DFT results

At the SCAN level, Hf₅N₅O₂ in C2/m, no. 12 (-1% uniaxial strain along [010]) shows a N(E) within ~0.4 eV of E_F of 0.096 states/eV per atom.
According to DFT (PBE), GaCuBS₄ in I4̄, no. 82 has a formation energy of -0.39 eV per atom.
According to PET-MAD-S 1.6 (machine-learned potential), Al3AsSb2 in Imm2 has a cell volume per atom of 27.2 Å3/atom.
At the DFT (PBEsol) level, Al₃GaN₄ in P4̄3m, no. 215 (-3% biaxial strain in the (001) plane, other dimensions held) shows an average distance from each atom to its closest neighbor of 1.864 Å, a d_min(Al–first shell) of 1.857 Å and a d_max from Al to its first coordination shell of 1.857 Å.
At the WC level, NbVSiN in R3m, no. 160 (at 3 GPa) shows a N(E) within ~0.2 eV of E_F of 0.950 states/eV per atom and an average band velocity magnitude at E_F of 2.978 10⁵ m/s.
At the PBEsol+D3(BJ) level, clinopyroxene MgGeO3 in C2/c (at 6 GPa) shows a cell volume per atom of 10.4 Å3/atom. Measurements on MgGeO3 (C2/c) at ambient pressure find a volume of 10.88 Å³/atom (293 K, diffraction).
At the DFT (r2SCAN) level, TiFeCoO₅ in Cm, no. 8 (remark: doubtful: it includes the strain energy of another functional's geometry) shows a formation energy of -2.01 eV per atom.
At the PET-MAD-S 1.6 (machine-learned potential) level, AlTi₂Hf₂N₃ in P6₃/mmc, no. 194 (-1% biaxial strain in the (0001) plane) shows an E(ε) − E(0) of 2.600 meV/atom and a direction-averaged in-plane stress σ_ip (positive for tension) of -3.378 GPa.
At the vdW-DF-cx level, B2 TaRu in Pm-3m shows a formation energy of -0.25 eV per atom.
According to r2SCAN+D3(BJ), CuC₅N₃H₄S in P2₁, no. 4 (-1% biaxial strain in the (001) plane) has a theoretical smallest valence-to-conduction band gap at the same k-point of 1.494 eV.
According to PET-MAD-S 1.6 (machine-learned potential), CGeSi6 in P3m1 has a cell volume per atom of 17.8 Å3/atom.
At the DFT (PBEsol) level, CuS in Fm3̄m, no. 225 shows a formation energy of -0.16 eV per atom. As measured, CuS (P63/mmc) has a formation enthalpy of -53.1 kJ/mol, or -0.275 eV/atom (298 K).